DFT results

PBE+U predicts that Cd2CoReO6 [P2_1/c, No. 14] has a cell parameter a of 5.466 angstrom, a lattice constant b of 5.518 angstrom, a length of lattice vector c of 9.557 angstrom and an interaxial angle β in the conventional cell of 124.8 deg.
PET-MAD-S 1.6 (machine-learned potential) gives AgAl [Pmmn, No. 59] (under biaxial strain of +1.2% in the (010) plane) a wavenumber of the lowest-lying optical phonon at the Brillouin zone centre (negative if imaginary) of 93.36 cm⁻¹.
In experiments on CuAlCl4 (Pna21), the volume is 25.06 Å³/atom (293 K, diffraction). PBE+D3(BJ) predicts that α-CuAlCl4 has a cell volume per atom of 23.7 Å3/atom.
PBEsol predicts that GeSi11 [Pmm2, No. 25] (+1% strain applied along the [010] axis) has a conduction-band effective mass of 0.26 m_0.
MACE-MPA-0 (machine-learned potential) gives Y2TaNbO8 [C2, No. 5] (under biaxial strain of -0.75% in the (100) plane) an energy relative to the unstrained structure of 1.162 meV per atom and a mean in-plane stress σ∥ (positive = tensile) of -1.984 GPa.
LDA predicts that In4TeSeS2 [Pm, No. 6] has a hole effective mass mh* harmonically averaged over directions of 0.345 m_0.
PBE predicts that HfZr2Nb2N5 [R3m, No. 160] (under biaxial strain of -1.6% in the (0001) plane) (remark: doubtful) has an energy relative to the unstrained structure of 7.839 meV per atom.
SevenNet-0 (machine-learned potential) gives Ag2SnCSiO7 [P2_1/m, No. 11] an E_form of -1.47 eV per atom.
optB86b-vdW gives CoPdNi2Ge4 [Pm] (+1.5% uniaxial strain along [100], other dimensions held) a near-Fermi-level density of states (DOS, window half-width ≈ 0.2 eV) of 0.317 states/eV per atom.
PBE gives Al2Rh [P4/mmm, No. 123] (+4.5% [100]/[001] shear strain) a theoretical band gap of 0.00 eV.
RPBE predicts that CdHg2Se3 [Imm2, No. 44] has an E_form of -0.49 eV per atom.
MACE-MPA-0 (machine-learned potential) gives PtCdInZn [P4mm, No. 99] a wavenumber of the lowest-lying optical phonon at the Brillouin zone centre (negative if imaginary) of 55.55 cm⁻¹.